Calculated properties

MnNiSe$_{2}$ in P$\bar{4}$m2
functional: HSE06
density of states within about 0.4 eV of the Fermi level: 0.378 states/eV per atom

W$_{3}$Sn in Pm$\bar{3}$n
functional: HSE06
density of states within about 0.4 eV of the Fermi level: 0.404 states/eV per atom

AlSe in Fm-3m
functional: MACE-MPA-0 (machine-learned potential)
bulk modulus: 54 GPa

MgCoPtSi$_{2}$ in Amm2, periodic 2/2 multilayer
functional: PET-OMat-S (machine-learned potential)
volume: 15.4 Å³ per atom

monoclinic copper germanium sulfide
functional: PET-OMat-S+D3(BJ) (machine-learned potential)
formation energy: -0.39 eV per atom
lab value: formation enthalpy = -213.7 kJ/mol (298 K, EMF)

Ta3W3Au2 in R32, 1 + 1 superlattice
functional: HSE06
formation energy: 0.19 eV per atom

ZrTiNb$_{4}$Cd$_{2}$ in Pmmm, periodic 2/2 multilayer
functional: HSE06
formation energy: 0.14 eV per atom

NiTe, sheet, two layers, turned 180°, Te over Ni
functional: r²SCAN+D3(BJ)
lattice constant a: 3.774 Å
mean distance to the nearest neighbour: 2.469 Å
height between the outermost atoms: 10.45 Å
spacing of the two layers' centres: 6.873 Å

CdHgTe$_{2}$ in P4/nmm, periodic 2/2 multilayer
functional: r2SCAN
density: 8.280 g/cm³
mean distance to the nearest neighbour: 3.013 Å
lattice constant a: 4.259 Å
lattice constant c: 12.56 Å
mean distance from Cd to its 6 nearest neighbours: 3.018 Å
mean distance from Hg to its 6 nearest neighbours: 3.093 Å

Y$_{3}$Ru$_{2}$Zn in P4/mmm
functional: SCAN
remark: doubtful: it includes the strain energy of another functional's geometry
formation energy: -0.41 eV per atom

AuAlSn in Pmmn, periodic 2/2 multilayer
functional: PBEsol
density: 8.842 g/cm³
mean distance to the nearest neighbour: 2.651 Å
lattice constant a: 4.396 Å
lattice constant b: 6.404 Å
lattice constant c: 9.144 Å
mean distance from Al to its 4 nearest neighbours: 2.629 Å

MnCdSe2 in P-6m2, 4 + 4 superlattice
functional: PBEsol
remark: not the ground state
formation energy: -0.34 eV per atom

MnZnMo$_{2}$O$_{8}$ in P2, periodic 1/1 multilayer
functional: r2SCAN
volume: 11.1 Å³ per atom

TaSeS in P3m1, periodic 3/3 multilayer
functional: LDA
density of states within about 0.4 eV of the Fermi level: 0.497 states/eV per atom

InVO4 in Cmcm
functional: HSE06
computed band gap: 4.66 eV

Mo$_{4}$IrRhCo$_{2}$ in P4/mmm, periodic 1/1 multilayer
functional: HSE06
computed band gap: 0.00 eV

CsRbCaMgSb2 in Pm, 2 + 2 superlattice
functional: PBEsol
remark: doubtful
static dielectric constant: 11.9

PbMgSeTe in P63mc
functional: HSE06
computed band gap: 1.73 eV

B19 TiPd in Pmma
functional: EAM (force field)
volume: 16.6 Å³ per atom
lab value: TiPd (Pm-3m): volume = 16.08 Å³/atom (diffraction)

CsAuSe$_{2}$ in P4/mbm
functional: MACE-MPA-0 (machine-learned potential)
elastic constant C11: 16.89 GPa
elastic constant C12: 16.61 GPa
elastic constant C13: 9.16 GPa
elastic constant C33: 81.93 GPa
elastic constant C44: 6.22 GPa
highest zone-centre vibration of the computed cell: 214.2 cm⁻¹

Hf$_{4}$InGaC$_{2}$ in R$\bar{3}$m, periodic 1/1 multilayer
functional: HSE06
computed band gap: 0.00 eV

Mn$_{2}$Mo$_{2}$Fe in P4/m, periodic 1/1 multilayer
functional: PBEsol
computed band gap: 0.00 eV

Cd3Zn3SeSTe4 in P1, 2 + 2 superlattice
functional: r2SCAN
density: 5.505 g/cm³
mean distance to the nearest neighbour: 2.573 Å
lattice constant a: 7.554 Å
lattice constant b: 8.691 Å
lattice constant c: 10.61 Å
mean distance from S to its 4 nearest neighbours: 2.527 Å

Y$_{2}$Ir$_{2}$AlGa$_{2}$ in Cm
functional: PBEsol
density of states within about 0.4 eV of the Fermi level: 0.512 states/eV per atom
highest zone-centre vibration of the computed cell: 325.1 cm⁻¹